Calculated properties

Q: What does DFT (LDA) give for antiperovskite Li$_3$SeH (-0.5% biaxial strain in the (111) plane)?
A: The calculated smallest direct gap is 4.202 eV.

Q: What does MACE-MPA-0 (machine-learned potential) give for ordered Ge$_{2.5}$Si$_{2.5}$C$_2$ [#160]?
A: The lowest optical phonon at the zone centre (negative if imaginary) is 43.02 cm⁻¹.

Q: What does r2SCAN+rVV10 give for Fe$_2$Sb$_3$ [#167] (+1.5% biaxial strain in the (0001) plane)?
A: The magnetic moment is 0.90 μB/atom.

Task: estimate the SevenNet-0 (machine-learned potential) result for Sr$_2$ZrTaO$_6$ [#87].
Answer: formation energy -3.07 eV/atom

Q: What does DFT-PBEsol give for SrCa3Pt2Pd [R-3m] (R-3m order with 50% unlike pairs)?
A: The calculated band gap is 0.00 eV.

Task: estimate the PET-OMat-S (machine-learned potential) result for Cu₂ZnGeS₄ [Ama2].
Answer: transverse speed of sound in a polycrystal 2.845 km/s and elastic Debye temperature 354.2 K
Experiment gives Cu2ZnGeS4 (I-42m) a Debye temperature of 340 K (polycrystal, from elastic constants, from ultrasonic pulse-echo speeds of sound).

Task: estimate the AM05 result for Y$_4$SnGeSe$_2$ [#10].
Answer: volume 25.3 Å³/atom

Task: estimate the PBEsol+SOC result for TiCo$_4$Al$_3$ [#139] (at 12 GPa).
Answer: magnetic moment 0.06 μB/atom

Q: What does DFT-PBEsol give for KNaAl2Ge2 [P4mm] (at 6 GPa)?
A: The volume is 20.4 Å³/atom.

Task: estimate the MS1 result for Ti$_2$Au$_2$AlIn [#115].
Answer: calculated band gap 0.62 eV

Q: What does DFT-r2SCAN give for Pb$_2$GeO$_4$ [#62]?
A: The hole mass (harmonic mean over directions) is 1.503 m_e.

Task: estimate the DFT-PBEsol result for HgS [#160] (on the lattice of CdS).
Answer: bulk modulus 68 GPa
In experiments on unstrained HgS (cinnabar), the bulk modulus is 19.4 GPa (isothermal, powder XRD).

Task: estimate the DFT-PBEsol result for Cu₂S₂Se₂TiZn [Aem2].
Answer: volume 19.9 Å³/atom

Task: estimate the AM05 result for Cd2Hg2ZnTe5 [I-4m2].
Answer: volume 33.8 Å³/atom

Task: estimate the DFT-r2SCAN result for CsSiN [#129].
Answer: formation energy 0.02 eV/atom

Q: What does DFT-PBEsol give for HMnOI [#26] (-1% biaxial strain in the (010) plane)?
A: The magnetic moment is 0.00 μB/atom.

Task: estimate the DFT-PBEsol result for Ag$_2$In$_2$GaSn$_3$ [#21] (+1% biaxial strain in the (100) plane).
Answer: volume 22.6 Å³/atom

Task: estimate the LDA (VWN) result for La$_4$NiPt$_3$Sn$_2$ [#8] (+1% biaxial strain in the (010) plane).
Answer: density of states within about 0.2 eV of the Fermi level 0.705 states/eV per atom

Task: estimate the DFT-PBEsol result for ordered InP$_{0.8}$Sb$_{0.2}$ [#119] (+0.75% uniaxial strain along [001]).
Answer: volume 27.2 Å³/atom

Q: What does SOGGA give for HfZr$_2$Pd$_4$Ge$_2$Si$_2$ [#71]?
A: The formation energy is -0.94 eV/atom.

Q: What does DFT-PBEsol give for Ba$_2$IrCuO$_6$ [#225]?
A: The lowest optical phonon at the zone centre (negative if imaginary) is -240.2 cm⁻¹.

Q: What does DFT-r2SCAN give for ordered NaBr$_{0.5}$I$_{0.5}$ [#123]?
A: The transverse speed of sound in a polycrystal is 1.815 km/s and the elastic Debye temperature is 192.4 K.

Q: What does DFT-HSE06 give for Na₂CaHfTe₄ [P2/m] (+2% (010) biaxial strain)?
A: The volume is 31.6 Å³/atom.

Task: estimate the DFT-PBEsol result for ErOF [#166] (+2% biaxial strain in the (0001) plane).
Answer: largest spin moment on one atom 2.866 μB, energy relative to the unstrained cell 6.985 meV/atom and mean in-plane stress, positive in tension 4.592 GPa

Task: estimate the PET-OMat-S (machine-learned potential) result for Ta$_2$W$_2$Co [#139] (on the lattice of Ta2W2Ru).
Answer: shear modulus (Hill average) 69.62 GPa, Young's modulus (Hill average) 187.0 GPa, elastic constant C11 309.5 GPa, elastic constant C12 163.2 GPa, elastic constant C13 150.3 GPa and elastic constant C33 250.3 GPa

Task: estimate the DFT-PBEsol result for Cu4Cd2Ge2SeSTe6 [Cm] (-1.5% biaxial strain in the (001) plane).
Answer: longest distance from Se to its first shell of neighbours 2.643 Å and strain normal to the (001) plane 1.385 %

Task: estimate the r2SCAN+D3(BJ) result for NbS$_2$ [#194].
Answer: formation energy -1.26 eV/atom
As measured, NbS2 (phase not stated) has a formation enthalpy of -356 kJ/mol (298.15 K).

Task: estimate the MN12-SX result for SeO3 [Ama2].
Answer: calculated band gap 4.49 eV

Task: estimate the DFT-PBEsol result for CsTlCu$_2$Br$_4$ [#23].
Answer: formation energy -0.85 eV/atom

Task: estimate the TPSS result for ScAlSb$_2$ [#186].
Answer: density of states within about 0.2 eV of the Fermi level 0.163 states/eV per atom

Q: What does vdW-DF give for HfZn$_3$AlGa$_2$ [#1] (remark: doubtful: it includes the strain energy of another functional's geometry)?
A: The formation energy is -0.15 eV/atom.

Q: What does DFT-PBEsol give for Bi$_2$S$_3$O$_{10}$ [#15]?
A: The formation energy is -1.39 eV/atom.